DFT-r2SCAN gives CdHfO3 (space group No. 148) a B0 of 157 GPa.
DFT-r2SCAN gives wolframite-type MgWO4 a B0 of 150 GPa. Measurements on MgWO4 (P2/c) find a bulk modulus of 144 GPa (single crystal, high-pressure single-crystal diffraction of Macavei and Schulz).
DFT-r2SCAN predicts that Zr5Sn3 (space group P63/mcm) has a B0 of 111 GPa.
DFT-r2SCAN predicts that Ca6HfO8 (space group No. 225) has a B0 of 109 GPa.
r2SCAN+rVV10 gives BaAl2Se2S2 (space group No. 66) a B0 of 36 GPa.
DFT-r2SCAN predicts that ScNiB4 (space group No. 55) has a B0 of 220 GPa.
DFT-r2SCAN gives CdGa4Sb4S (space group No. 160) a B0 of 54 GPa.
DFT-r2SCAN gives Sr6PdAu2 (space group Pnnm) a B0 of 22 GPa.